Calculated properties

When LaHO2 (P2_1/m) is calculated with PBE+D3, the computed direct gap Eg,dir is 4.269 eV.
We ran PBE on TiCrAlC (P-3m1) (+2% biaxial strain in the (0001) plane) and found that its D(E) averaged from about 0.2 eV below to about 0.2 eV above EF is 0.475 states/eV per atom, its E_strained − E_unstrained is 10.15 meV atom⁻¹ and its average of the two in-plane principal stresses (tension taken as positive) is 6.328 GPa.
We ran LAK on TlGaBi2 (P4/mmm) (-0.8% uniaxial strain along [100]) (remark: doubtful) and found that its ⟨vF⟩ is 6.335 10⁵ m/s.
We ran PBE on Ti4NbN5 (R-3m) (+0.75% uniaxial strain along [11-20]) and found that its unit-cell edge length c is 37.25 Å, its calculated density is 5.968 g/cm3, its average distance from each atom to its closest neighbor is 2.129 Å, its shortest Ti nearest-neighbour distance is 2.113 Å, its longest Ti bond length in the first coordination shell is 2.138 Å and its mean strain normal to the load axis is -0.191 %.
We ran LDA on Ag3In4 (I4/mmm) and found that its length of lattice vector a is 3.080 Å, its unit-cell edge length c is 29.34 Å, its calculated density is 9.343 g/cm3, its average distance from each atom to its closest neighbor is 2.960 Å, its shortest Ag nearest-neighbour distance is 2.949 Å and its longest Ag bond length in the first coordination shell is 3.080 Å.
When FeS (iron(II) sulfide) (P6_3mc) is calculated with PBEsol (remark: doubtful: it includes the strain energy of another functional's geometry), the total-energy difference E − E_P63/mmc is 195.7 meV atom⁻¹.
We ran PBE on Ga3PAs2 (P3m1) and found that its length of lattice vector a is 4.008 Å, its unit-cell edge length c is 9.821 Å, its calculated density is 4.741 g/cm3 and its average distance from each atom to its closest neighbor is 2.435 Å.
When Cr2SbTe (P-6m2) (-1.2% biaxial strain in the (0001) plane) is calculated with HSE06, the highest spin moment of any atom is 3.750 μB.
When K2WAgCl6 (Fm-3m) is calculated with PBEsol, the D(E) averaged from about 0.2 eV below to about 0.2 eV above EF is 1.266 states/eV per atom.
When ordered Si0.875Ge0.125 (P-43m) (+2.4% biaxial strain in the (001) plane, other dimensions held) is calculated with GLLB-SC, the computed direct gap Eg,dir is 0.669 eV.
When Ga2S2Te (I4_1md) (+1.6% biaxial strain in the (001) plane) is calculated with PBEsol, the lattice strain Δd/d0 of the (001) planes is -0.788 %.
When a two-dimensional structure of SnSe (tin monoselenide) (+2.4% biaxial strain in its plane) is calculated with HSE06@PBE, the IP is 4.90 eV.
When Cd2ZnCl6 (P-3m1) (+3% uniaxial strain along [11-20]) is calculated with PBE+D4 (remark: doubtful), the reciprocal of the direction-averaged inverse hole effective mass is 1.377 m₀.
We ran r2SCAN on ZrTiGeSi3 (C2) (-2% biaxial strain in the (001) plane) and found that its D(E) averaged from about 0.2 eV below to about 0.2 eV above EF is 0.333 states/eV per atom.
We ran PET-OMAD-S (machine-learned potential) on γ-Ba4Ta2O9 (P6_3/m) (+2.4% biaxial strain in the (0001) plane, other dimensions held) and found that its E_strained − E_unstrained is 12.04 meV atom⁻¹ and its average of the two in-plane principal stresses (tension taken as positive) is 4.377 GPa.
We ran PBE+U on CaFeV3O8 (Cmc21) and found that its magnetization M is 0.23 μB per atom.
When CdZn2In2O6 (R3m) is calculated with PBEsol, the enthalpy of formation is -1.42 eV/atom.
We ran PET-OMat-S (machine-learned potential) on LaTiO2S (P4/mmm) and found that its wavenumber of the lowest-lying optical phonon at the Brillouin zone centre (negative if imaginary) is -150.7 cm-1.
We ran PBE on stishovite (silica) (P4_2/mnm) and found that its elastic stiffness coefficient c44 is 231.2 GPa, its vt (polycrystal) is 7.002 km/s and its θD from elastic constants is 1150 K. In experiments on it, the C44 is 252 GPa (stishovite (rutile structure), 298 K), the transverse speed of sound is 7.36 km/s (stishovite, 298 K, isotropic average from elastic moduli) and the Debye temperature is 1183 K (single crystal, from elastic constants, mean sound speed from measured single-crystal elastic constants).
We ran PET-OMat-S (machine-learned potential) on TaCu (R-3m) and found that its bulk modulus K is 164 GPa.
When CsCl-type TiRu is calculated with PBEsol, the D(E) averaged from about 0.2 eV below to about 0.2 eV above EF is 0.254 states/eV per atom and the ⟨vF⟩ is 7.314 10⁵ m/s.
When Zn2PBr (R3m) (+1% biaxial strain in the (0001) plane) is calculated with PBE+D3(BJ), the lattice strain Δd/d0 of the (0001) planes is -0.530 %.
When NaZnGa8 (C2/m) is calculated with rVV10 (remark: doubtful: it includes the strain energy of another functional's geometry), the enthalpy of formation is 0.00 eV/atom.
When ordered TiSi0.75Ge0.25 (P2/m) (+1% biaxial strain in the (001) plane) is calculated with PBE, the D(E) averaged from about 0.2 eV below to about 0.2 eV above EF is 0.545 states/eV per atom, the E_strained − E_unstrained is 1.065 meV atom⁻¹ and the average of the two in-plane principal stresses (tension taken as positive) is 1.540 GPa.
When GaAl2N3 (P3m1) (+1.5% biaxial strain in the (10-10) plane) is calculated with PBE+D3(BJ) (remark: doubtful), the reciprocal of the direction-averaged inverse hole effective mass is 0.559 m₀.
When SnO2 (tin dioxide) (P6_3mc) (+1.5% biaxial strain in the (0001) plane) is calculated with LDA, the computed bandgap energy is 1.51 eV. Experimentally, unstrained SnO2 (rutile, P42/mnm) has a band gap of 3.5 eV.
We ran PBE on ordered CoGe0.25Si0.75 (R3) (at 7.5 GPa) and found that its V/N is 10.9 Å³/atom.
We ran PBEsol on InGaPSb (R3m) (-1.5% uniaxial strain along [11-20]) and found that its mean strain normal to the load axis is 0.469 %.
We ran PBE+U on MgGdGe2 (I4_1/amd) and found that its length of lattice vector a is 4.241 Å and its unit-cell edge length c is 38.78 Å.
We ran PW91 on Ni (nickel) (P6_3/mmc) and found that its D(E) averaged from about 0.2 eV below to about 0.2 eV above EF is 1.702 states/eV per atom, its ⟨vF⟩ is 2.174 10⁵ m/s, its near-EF spin polarization is -79.65 % and its highest spin moment of any atom is 0.666 μB. In experiments on Ni (fcc, Fm-3m), the ordered moment is 0.6 μB (for Ni, 0 K, neutron diffraction).
When GdNi5 (P6/mmm) (-1.5% uniaxial strain along [11-20]) is calculated with LDA+U, the D(E) averaged from about 0.2 eV below to about 0.2 eV above EF is 1.126 states/eV per atom, the near-EF spin polarization is 15.70 % and the highest spin moment of any atom is 6.936 μB.
We ran PBEsol on Ga2AlN3 (P3m1) (at 3 GPa) and found that its length of lattice vector a is 3.143 Å, its unit-cell edge length c is 15.29 Å, its calculated density is 5.293 g/cm3, its average distance from each atom to its closest neighbor is 1.911 Å, its shortest Ga nearest-neighbour distance is 1.924 Å and its longest Ga bond length in the first coordination shell is 1.950 Å.